Calculated properties

## triclinic CaCu2O8V2 in P-1
r2SCAN+U results
density: 3.94 g/cm³
energy above competing phases: 46 meV/atom

## hexagonal Bi2CuZr6(11-20) surface in P-62m
r²SCAN results
surface energy: 1.45 J/m²

## monoclinic AgPtRb in Pc
r²SCAN results
remark: with spin-orbit coupling
energy above competing phases: 59 meV/atom

## GeBrF in Pnma
r2SCAN+rVV10 results
volume: 22.5 Å³ per atom

## monoclinic FOSc in P2_1/c
r2SCAN0 results
net moment: 0.00 μB per atom

## tetragonal ordered MgTe0.75Se0.25 in P-4m2
strained cells' levels (r2SCAN, without spin-orbit coupling) results
electrons' deformation potential: 1.1 eV

## La3Ga5O12 in Ia-3d
HSE06+D3 results
computed band gap: 4.92 eV

## K2Cu3US5 in Cmcm
r2SCAN+rVV10 results
energy of formation: -1.15 eV per atom

## YAG (Al5O12Y3) in Ia-3d
HSE06 results
computed least direct gap: 6.26 eV
computed band gap with spin-orbit coupling: 6.24 eV
measured: band gap 6.5 eV (garnet, 298 K), optical gap 6.9 eV (295 K, host exciton peak)

## RbAgHfTe3 in P21/m
r2SCAN with the gap of HSE06, with independent particles results
film's extinction coefficient k at 193 nm: 1.81
film's refractive index n at 193 nm: 1.90

## cubic Fe7Ge in Fm-3m
r²SCAN results
net moment: 2.36 μB per atom

## triclinic CsGeS5Ta in P-1
r2SCAN with the gap of HSE06, with independent particles results
film's extinction coefficient k at 532 nm: 0.47
film's refractive index n at 532 nm: 2.72

## monoclinic Bi2NiPdSr in P2_1/m
r2SCAN+rVV10 results
net moment: 0.00 μB per atom

## monoclinic BaCuF7In in C2/c
HSE06 results
free path beyond which half of the heat is carried at 300 K by the Boltzmann equation in HSE06: 6.9 nm
share of the heat-carrying phonons' scattering that is by four-phonon collisions at 300 K by the Boltzmann equation in HSE06: 23.2 %

## cubic PbHfO3 in Pm-3m, (210) surface
r²SCAN results
remark: perhaps lowered by a distortion
surface energy: 1.04 J/m²

## cubic GaLi2Ni in F-43m, compare: mixture
PBEsol against the same mixture relaxed again results
energy in PBEsol above the mixture of its competing phases: 7 meV per atom

## rhombohedral Ag6F12Tc in R-3
r²SCAN results
largest atomic moment: 1.66 μB
magnetisation: 0.04 T
size of the spin polarisation at Fermi level: 100 %
lead of parallel spins over the best other order: 54 meV per magnetic atom

## BaFe2As2 in I4/mmm
r²SCAN results
energy of formation: -0.68 eV per atom

## Ba3Nb2O7 in I4/mmm
r²SCAN results
net moment: 0.00 μB per atom

## ScNi2Si3 in I4/mmm
PBEsol results
phonon-limited resistivity at 300 K along the best direction: 18.92 μΩ cm
ratio of the highest to the lowest resistivity by direction: 3.45
phonon-limited resistivity at 77 K by Ziman's formula: 2.76 μΩ cm
rise of the phonon-limited resistivity with temperature at 300 K: 0.391 % per K
Drude lifetime of the electrons at 300 K: 12.2 fs
plasma energy in PBEsol: 4.03 eV

## Sr3Rh2O7 in Ccce
r²SCAN results
remark: the magnetic order is undecided
net moment: 0.17 μB per atom

## trigonal Ga5Nd3O14Si in P3
r²SCAN results
largest coupling of a longitudinal thickness vibration: 12.3 %
largest longitudinal piezoelectric strain coefficient: 9.1 pC/N
largest longitudinal piezoelectric stress coefficient: 2.80 C/m²
largest transverse coefficient e31,f of a clamped film: 1.78 C/m²
largest longitudinal piezoelectric voltage coefficient: 46.8 mV m/N
largest harvesting figure e31,f²/ε: 12.6 GPa

## tetragonal ordered Ta0.2Nb0.8C in I4/m
r²SCAN results
energy of formation: -0.65 eV per atom

## Na4Fe(P3O9)2·4H2O in P-1
r2SCAN+U results
volume: 10.9 Å³ per atom